HSE06@PBE gives SnSi3CGe3 (space group #8) (remark: doubtful: the step to a band edge, which was taken from another method's bands, may not hold here) a calculated direct band gap of 0.532 eV.
PBE predicts that an ultrathin sheet of arsenic triiodide (AsI3) has an electron affinity (EA) of 4.0 eV.
LDA predicts that In2MnSnTe4 (space group I-42m) (+0.8% biaxial strain in the (001) plane) has a largest atomic spin magnetic moment of 3.947 μB.
PBE+D3(BJ) gives InGa2AlSe4 (space group #156) (under biaxial strain of +2% in the (0001) plane) a volume of 26 Å³ per atom.
PBEsol gives Cu2ZnPbO4 (space group P-3m1) a volume of 14 Å³ per atom.
PET-OMat-S (machine-learned potential) gives nickel(II) sulfide (NiS) (space group #131) a volume of 16 Å³ per atom. Experiment gives NiS (R3m) a volume of 14.02 Å³/atom (diffraction).
PBE gives LaNbO4 (space group P-4m2) a hole conductivity effective mass (directional harmonic mean) of 6.668 mₑ.
PBEsol predicts that β-germanium nitride (-2.25% strain applied along the [1-100] axis) has a volume of 12 Å³ per atom.
MACE-MPA-0 (machine-learned potential) gives Ba2RuSnO6 (space group #225) a volume of 14 Å³ per atom.
PET-MAD-S 1.6 (machine-learned potential) gives Ta5NbN6 (space group Cm) a B0 of 273 GPa.
PBE predicts that zinc-blende GaSb (space group F-43m) (remark: without LO-TO splitting) has an ω_max(Γ) of 210 cm-1. As measured, it has a highest zone-centre phonon of 226 cm⁻¹ (by Raman scattering, on a bulk sample).
PBEsol predicts that SnSi7C8 (space group #160) has a volume of 11 Å³ per atom.
PBEsol gives Cd2SSe (space group P3m1) a calculated direct band gap of 0.637 eV.
HSE06@PBE gives MgCdZnO3 (space group #156) (+4.5% strain applied along the [0001] axis) a calculated direct band gap of 1.794 eV.
MS2 predicts that wurtzite zinc sulfide (space group #186) (+1% strain applied along the [0001] axis) has a volume of 20 Å³ per atom. Experiment gives unstrained ZnS (P63mc) a volume of 19.81 Å³/atom (diffraction).
PW91 gives antiperovskite Mn3InC (space group Pm-3m) a density of states within about 0.2 eV of the Fermi energy of 1.102 states/eV per atom, a DOS spin polarization near EF of -45.80 % and a largest atomic spin magnetic moment of 1.882 μB.
SevenNet-0 (machine-learned potential) predicts that BaSr2Hf3O9 (space group P4/mmm) has a volume of 14 Å³ per atom.
LDA gives AlI3O9 (space group #173) an E_form of -0.9 eV atom⁻¹.
PET-MAD-S 1.6 (machine-learned potential) gives Ga2AlN3 (space group #186) an E_form of -1.0 eV atom⁻¹.
LDA predicts that Si4GeC3 (space group #215) (-2% strain applied along the [111] axis) has a calculated energy gap of 0.0 eV.
PBEsol gives ScSi2TaO8 (space group #119) (+1.5% equibiaxial strain in (110), other strain components zero) (remark: doubtful) an electron effective mass of 1.57 mₑ.
PBEsol predicts that Sc4IrPtGa2 (space group #166) has a density of states within about 0.2 eV of the Fermi energy of 0.489 states/eV per atom.
LDA gives WReS2Te2 (space group #187) a density of states within about 0.2 eV of the Fermi energy of 0.398 states/eV per atom.
PBEsol predicts that Hf3ZrO8 (space group #1) (under biaxial strain of +0.5% in the (001) plane) has a largest Hf–ligand distance in the first coordination shell of 2.230 Å and a perpendicular strain ε⊥ along the (001) normal of -0.350 %.